CrPdO₂ (C2/m, #12); WC; density of states within about 0.4 eV of the Fermi energy: 0.320 states/eV per atom; largest local spin magnetic moment μ_spin: 2.343 Bohr magnetons [experiment: CrPdO2 (delafossite, R-3m): ordered moment = 2.2 μB (single crystal, for Cr, 2 K, single-crystal neutron diffraction)]
CuLaPS (P4/nmm, #129); MACE-MPA-0 (machine-learned potential); elastic stiffness c11: 128.4 GPa; elastic stiffness c12: 28.21 GPa; elastic stiffness c13: 79.76 GPa; elastic stiffness c33: 134.2 GPa; elastic stiffness c44: 55.22 GPa
In2GaAl2Sb5 (Cm), -1.5% biaxial strain in the (001) plane; DFT-r2SCAN; hole effective mass (harmonic mean over directions): 0.123 m0; E_strain: 4.107 meV/atom; mean in-plane normal stress in the tension-positive convention: -1.400 GPa
IrOS (Cmmm, #65); vdW-DF-C09; formation energy from the elements: -0.71 eV per atom
Al₃Ga₂Sb₅ (Imm2, #44), -2.25% biaxial (100) strain at constant perpendicular cell length; DFT-r2SCAN (remark: doubtful); effective mass of electrons: 0.17 m0
Li6BiAs (P4/mmm); DFT-r2SCAN; calculated smallest valence-to-conduction band gap at the same k-point: 1.044 eV
Mn₂VBa₃O₉ (R3̄m, #166); DFT-r2SCAN; magnetization M: 0.47 μ_B/atom
GeTiO₄ (P3̄m1, #164), uniaxially strained by +1.5% along [112̄0]; rigid-ion Morse (force field); E_strain: 1.267 meV/atom; tension-positive uniaxial stress: 1.227 GPa
NiCuSeTe (R3m, #160), at p = 12 GPa; AM05; calculated band gap: 0.00 eV
MoWSi₂C₄ (P3m1, #156), P3m1 site ordering, fraction of unlike pairs = 40%; DFT-PBEsol; density of states within about 0.4 eV of the Fermi energy: 0.419 states/eV per atom; E_rel (reference: P3m1 ordering, 20% unlike pairs): 100.3 meV/atom
In₂ZnSe₄ (I4̄, #82), +2.25% biaxial (001) strain at constant perpendicular cell length; DFT-PBEsol; lowest zone-center optical phonon frequency (negative if imaginary): 65.59 cm⁻¹
AgInPCl (P3m1), +4.5% biaxial strain in the (10-10) plane; revPBE; atomic volume: 30.3 Å³/atom
LaCa₃Si₈ (P4̄m2, #115); DFT-r2SCAN; calculated band gap: 0.00 eV
Hf₂CSi (R3̄m, #166), ε_biax = -2% in the (0001) plane; DFT-PBE; atomic volume: 15.3 Å³/atom
Sn₂ZnMgO₆ (R3, #146), ε_biax = +2% in the (0001) plane; DFT-PBEsol; lattice constant a: 5.397 Å; c-axis lattice parameter: 13.87 Å; density ρ: 6.024 g/cc; avg. NN distance rNN: 2.055 Å; shortest Zn nearest-neighbour distance: 2.050 Å; largest Zn–ligand distance in the first coordination shell: 2.050 Å
AlBNAs (Pmm2, #25); revTPSS; density of states within about 0.2 eV of the Fermi energy: 0.199 states/eV per atom; Fermi-surface average of vF: 8.430 10⁵ m/s
NiAs-type SnCu (P63/mmc); PET-OMat-S (machine-learned potential); atomic volume: 19.4 Å³/atom [experiment: volume = 19.33 Å³/atom (diffraction)]
LuGaO3 (C2/m); MACE-MPA-0 (machine-learned potential); lowest zone-center optical phonon frequency (negative if imaginary): -78.94 cm⁻¹
1T-SnS₂; r2SCAN+rVV10; calculated smallest valence-to-conduction band gap at the same k-point: 1.681 eV [experiment: smallest direct gap = 2.88 eV (optical measurement)]
Al₇Ni (P6̄m2, #187), ε_biax = +2.25% in the (0001) plane; EAM (force field); atomic volume: 16.0 Å³/atom
Ti₂SrPbO₆ (P4mm, #99); DFT-PBE; atomic volume: 12.6 Å³/atom
Ga₂InAlSb₄ (P4̄m2, #115), ε_biax = -0.5% in the (100) plane; DFT-PBE; atomic volume: 31.5 Å³/atom
CoMnZr₁₂Te₄ (P6̄2m, #189), ε_biax = +3% in the (0001) plane; DFT (LDA); density of states within about 0.4 eV of the Fermi energy: 0.776 states/eV per atom; E_strain: 25.38 meV/atom; mean in-plane normal stress in the tension-positive convention: 6.655 GPa
cubic HfO₂; DFT-PBEsol; bulk modulus B: 272 GPa [experiment: HfO2 (PbCl2 type, Pnma): bulk modulus = 340 GPa]